spinel ZnGa2O4: theory against experiment

Static dielectric constant. Experiment gives 10.5 (microwave Hakki-Coleman resonator) and 9.8 (spinel, at 9 GHz, depends on ceramic density). Calculations give 10.35 with r2SCAN+D4, 12 with DFT-PBE, 12.6 with RPBE, 11.4 with PBE+D3, 10.1 with HSEsol, 10.5 with DFT-r2SCAN, 11.1 with B3LYP, 10.6 with DFT (LDA), 10.5 with PBE0, 9.76 with r2SCAN0, 10 with HSE06+D3, 12.7 with BLYP, 11.06 with DFT-PBEsol and 10.5 with DFT-HSE06.

Lattice thermal conductivity at 300 K. In the lab it is 19.46 W/(m K) (thermal conductivity, polycrystal, 295 K) and 22.1 W/(m K) (thermal conductivity, spinel, single crystal, 298 K). Calculations give 23.32 W/(m K) with Boltzmann equation in the hybrid HSE06, 23.68 W/(m K) with Boltzmann equation in r2SCAN, 22.68 W/(m K) with DFT-PBEsol, 20.84 W/(m K) with Boltzmann equation in PET-MAD, on a structure that the potential relaxed and DFT didn't, by the Boltzmann equation in a learned potential, 20.61 W/(m K) with PET-OMAD-S (machine-learned potential), 23.33 W/(m K) with Boltzmann equation in the hybrid HSE06, by the Boltzmann equation in HSE06, 18.19 W/(m K) with PET-OMat-S (machine-learned potential), 25.39 W/(m K) with DFT-r2SCAN and 21.15 W/(m K) with PET-MAD-S 1.6 (machine-learned potential).

Electronic dielectric constant. In the lab it is 3.78 (single crystal, infrared ellipsometry). Calculations give 4.15 with DFT (LDA), 3.845 with DFT-r2SCAN, 3.67 with r2SCANh, 3.83 with r2SCAN, on the r2SCAN+rVV10 structure, 4.29 with DFT-PBE, 3.53 with r2SCAN shifted to the HSE06 gap, 4.24 with PBE+D3, 3.64 with PBE0, 3.65 with DFT-HSE06, 3.62 with HSE06+D3, 3.61 with HSE06, on the structure from r2SCAN0, 4.196 with DFT-PBEsol, 4.32 with RPBE and 3.53 with r2SCAN with independent particles and HSE06's gap, on the r2SCAN structure.

Highest zone-center phonon (calculated without LO-TO splitting). In the lab it is 714 cm⁻¹ (Raman) and 706 cm⁻¹ (powder, Raman). Calculations give 718 cm⁻¹ with PBE0, 675 cm⁻¹ with vdW-DF3-opt2, 508 cm⁻¹ with GFN1-xTB (tight binding), 709 cm⁻¹ with DFT-r2SCAN, 717 cm⁻¹ with r2SCAN+D3, 725 cm⁻¹ with r2SCANh, 660 cm⁻¹ with DFT-PBE, 677 cm⁻¹ with PBE+D3, 682.5 cm⁻¹ with DFT-PBEsol, 644 cm⁻¹ with BLYP, 715.8 cm⁻¹ with DFT-HSE06, 706 cm⁻¹ with DFT (LDA), 698 cm⁻¹ with B3LYP and 647 cm⁻¹ with revPBE.

Lattice constant a. Measurements give 8.328 Å (spinel), 8.32 Å (spinel) and 8.33 Å (spinel, X-ray diffraction). Calculations give 8.337 Å with DFT-r2SCAN, 8.391 Å with revTPSS, 8.281 Å with HSE06+D3, 8.399 Å with revPBE+D3, 8.304 Å with r2SCANh, 8.345 Å with DFT-HSE06, 8.607 Å with vdW-DF2, 8.455 Å with DFT-PBE, 8.415 Å with LAK, 8.307 Å with r2SCAN+rVV10, 8.352 Å with DFT-PBEsol, 8.334 Å with PBE0, 8.392 Å with vdW-DF3-opt2 and 8.247 Å with DFT (LDA).